Simulation summary

SrPd4As2 [P42/mnm, tetragonal] / r²SCAN / volume per atom: 17.9 Å³/atom
Li3In2 [R-3m, rhombohedral] / optB86b-vdW / volume per atom: 18.8 Å³/atom [experiment: volume = 19.18 Å³/atom (diffraction)]
KAu3In4 [P4/mmm, tetragonal] / r2SCAN+rVV10 / volume per atom: 24.6 Å³/atom
Sc2OsPb [P4/mmm, tetragonal] / r²SCAN / volume per atom: 20.8 Å³/atom
FeN [F-43m] / r²SCAN / volume per atom: 10.9 Å³/atom [experiment: volume = 9.99 Å³/atom (diffraction)]
LiAsO3 [R3c] / r²SCAN / volume per atom: 8.5 Å³/atom [experiment: LiAsO3 (R-3): volume = 9.48 Å³/atom (diffraction)]
Ag2TeI4 [I4/m] / r2SCAN+rVV10 / volume per atom: 35.0 Å³/atom
NaAuP [Cmce, orthorhombic] / r2SCAN+rVV10 / volume per atom: 21.3 Å³/atom
Rh4Sn3As [R3, rhombohedral] / r²SCAN / volume per atom: 16.9 Å³/atom
Nb2Se [P4/nmm, tetragonal] / r2SCAN+rVV10 / volume per atom: 19.0 Å³/atom [experiment: Nb2Se (C2/m): volume = 18.51 Å³/atom (diffraction)]
Nd5Co2O12 [C2/m, monoclinic] / r²SCAN / volume per atom: 13.9 Å³/atom
Ti3SnO8 [Cmmm, orthorhombic] / PBE0 / volume per atom: 10.7 Å³/atom
Y2Zr5O13 [P1, triclinic], spin-restricted / HSE / volume per atom: 12.0 Å³/atom
C14 TiFe2 / r²SCAN / volume per atom: 13.3 Å³/atom [experiment: volume = 12.89 Å³/atom (diffraction)]
Ca5CuPb3 [P63/mcm] / GGA-PBEsol / volume per atom: 28.6 Å³/atom
Sc2GeO5 [C2/c, monoclinic] / r²SCAN / volume per atom: 12.5 Å³/atom
Ca3UN4 [I4/mmm, tetragonal] / HSE / volume per atom: 14.6 Å³/atom
kesterite Ag2ZnSnTe4 / HSE / volume per atom: 32.4 Å³/atom
In10SnS14 [Pm, monoclinic] / r²SCAN / volume per atom: 23.9 Å³/atom
YNi4B [P6/mmm, hexagonal] / r²SCAN / volume per atom: 12.2 Å³/atom
Sc4GeSe2 [Cmcm, orthorhombic] / r²SCAN / volume per atom: 21.2 Å³/atom
NaScCl4 [Pbcn, orthorhombic] / r²SCAN / volume per atom: 25.4 Å³/atom [experiment: volume = 25.52 Å³/atom (diffraction)]
ThB6 [Pm-3m, cubic] / r²SCAN / volume per atom: 9.9 Å³/atom [experiment: volume = 9.94 Å³/atom (diffraction)]
Zn5SeS4 [I-4m2, tetragonal] / HSE / volume per atom: 20.6 Å³/atom